Formula, Space group, measured, Method, Result
Sc2NiAu, Fm-3m, -, DFT (r2SCAN), volume 17.6 Å³ per atom
Ba2Eu2BiSbO, I4mm, -, r2SCAN+rVV10, Drude plasma energy ħΩ_p 0.51 eV; RMS Fermi velocity 2.38 ×10⁵ m/s; bulk resistivity × electron mean free path 572 ×10⁻¹⁶ Ω m²; minimum plasma frequency 0.33 eV; maximum plasma frequency 0.58 eV; figure of merit ρλ along the optimal transport axis 489 ×10⁻¹⁶ Ω m²
MgPt3Si, Cm, -, DFT (r2SCAN), heat of formation -0.74 eV per atom
W2Rh3Pt3, Pm, -, DFT (r2SCAN), Fermi-level DOS projected onto W 5d orbitals (per eV per W atom) 1.12; Fermi-level DOS projected onto Rh 4d orbitals (per eV per Rh atom) 1.05; Fermi-level DOS projected onto Pt 5d orbitals (per eV per Pt atom) 0.58
YAuS2, R-3m, -, r2SCAN+rVV10, volume 26.3 Å³ per atom
Y2PSe, I41/amd, -, DFT (r2SCAN), per-atom electron population of the occupied Y(4d) states 2.1; per-atom electron population of the occupied P(3p) states 4.0; EF-referenced center of mass of the occupied P 3p partial DOS -3.36 eV; per-atom electron population of the occupied Se(4p) states 4.6; EF-referenced center of mass of the occupied Se 4p partial DOS -4.99 eV
CsFe2Se3, Cmcm, -, r2SCAN+rVV10, mean Cs Bader volume 36.8 Å3; mean Fe Bader volume 12.8 Å3; mean Se Bader volume 34.2 Å3
Rb3LiPu2O9, P-3m1, -, DFT (r2SCAN), volume 15.4 Å³ per atom
LiEu2Si3, C2/m, -, DFT (r2SCAN), elastic stiffness constant C44 51.7 GPa; elastic stiffness constant C55 44.8 GPa; elastic stiffness constant C66 44.0 GPa; elastic stiffness constant C15 3.1 GPa; elastic stiffness constant C25 -6.9 GPa; elastic stiffness constant C35 7.4 GPa
LaNbVO6, C2, -, r2SCAN+U, magnetisation μ0M 0.097 T
Ca2NpO5, Cmcm, -, DFT (r2SCAN), calculated band-gap energy 1.83 eV
Sr6ZnRu2O12, C2/m, -, DFT (r2SCAN), per-atom electron population of the occupied Zn(3d) states 9.9; occupied Zn 3d band centre relative to the VBM -4.50 eV; per-atom electron population of the occupied Ru(4d) states 5.6; occupied Ru 4d band centre relative to the VBM -4.22 eV; per-atom electron population of the occupied O(2p) states 5.1; occupied O 2p band centre relative to the VBM -2.37 eV
Ta3Rh, P4/mmm, -, DFT (r2SCAN), volume 16.9 Å³ per atom
Sr16Cu8O23, P-1, -, DFT (r2SCAN), pressure coefficient of the band gap dE_g/dP 5.6 meV/GPa; calculated band gap volume deformation potential -0.56 eV; log-log slope of magnetic moment versus volume 0.20; bulk modulus B 101 GPa
Ba3Sn2As4, C2/c, Ba3Sn2As4 (P21/c): volume = 32.65 Å³/atom (diffraction), r2SCAN+rVV10, volume 33.4 Å³ per atom
Zr3CoGa5, P-62m, -, DFT (r2SCAN), color coordinate L* 78; a* 2; CIE b* 4; C*ab 5
Ti2MnIr2PdAl2, P-4m2, -, DFT (r2SCAN), elastic stiffness constant C11 363 GPa; elastic stiffness constant C12 118 GPa; elastic stiffness constant C13 176 GPa; elastic stiffness constant C33 303 GPa; elastic stiffness constant C44 128 GPa; elastic stiffness constant C66 78.3 GPa
Ru4O3F9, P1, -, hybrid DFT (HSE06), calculated Eg^dir 1.36 eV
Na2CuSi4O10, P-1, -, r2SCAN shifted to the HSE06 gap, absorption threshold for vertical transitions at α = 1 μm⁻¹ 4.68 eV; calculated onset energy in excess of the band gap Eg 0.06 eV; absorption threshold for vertical transitions at α = 10 μm⁻¹ 5.95 eV; direct-transition absorption coefficient α(589 nm) 0.00 per μm; ideal PCE at 0.5 μm absorber thickness (direct transitions only) 0.0 %
SrGa7, C2/m, -, DFT (r2SCAN), mean Sr Bader volume 20.9 Å3; mean Ga Bader volume 21.1 Å3
AlMoO3, P2_1/m, -, hybrid DFT (HSE06), calculated Eg^dir 3.09 eV
CaLa2Se4, Fd-3m, -, r2SCAN+rVV10, average QTAIM charge of Ca 1.54 e; average QTAIM charge of La 1.87 e; average QTAIM charge of Se -1.32 e
Ag2HfF6, P42/mnm, -, DFT (r2SCAN), ab-plane effective electron mass 0.61 m0; electron effective mass along the c axis 0.59 m0
TlPbPO4, P21/m, -, r2SCAN+rVV10 shifted to the HSE06 gap, RI (long-wavelength limit) 1.93; electronic dielectric constant 3.72; optical constant n at 589 nm 1.98; optical birefringence (λ → ∞) 0.027; birefringence Δn at 589 nm 0.032; νd 27
La5Sn2Te2, Cmce, -, r2SCAN+rVV10, total magnetic moment per atom 0.00 μ_B/atom
Fe6RhIr, P4/mmm, -, DFT (r2SCAN), Drude plasma energy ħΩ_p 5.23 eV; RMS Fermi velocity 6.56 ×10⁵ m/s; bulk resistivity × electron mean free path 13.9 ×10⁻¹⁶ Ω m²; minimum plasma frequency 5.20 eV; maximum plasma frequency 5.29 eV; figure of merit ρλ along the optimal transport axis 12.9 ×10⁻¹⁶ Ω m²
MoRh5Zn4, P4/mmm, -, DFT (r2SCAN), shear modulus 84.3 GPa; elastic modulus 223 GPa; Poisson ratio 0.33; D_calc 10.7 g/cc; bulk modulus B 213 GPa; universal elastic anisotropy index 1.6
Ba2HgNpS6, P21/c, -, r2SCAN+rVV10, mean Ba Bader volume 26.6 Å3; mean Hg Bader volume 21.3 Å3; mean Np Bader volume 17.1 Å3; mean S Bader volume 29.2 Å3
Li3PaO4, I4/mmm, -, DFT (r2SCAN), heat of formation -2.90 eV per atom
Cs2Ag2CdCl6, R-3m, -, hybrid DFT (HSE06), calculated band-gap energy 3.25 eV
Au3Sn2, Fdd2, -, DFT (r2SCAN), color coordinate L* 90; a* -1; CIE b* 1; C*ab 1
MgIn2F8, C2/m, -, hybrid DFT (HSE06), calculated Eg^dir 6.44 eV; calculated fundamental gap including spin–orbit effects 6.42 eV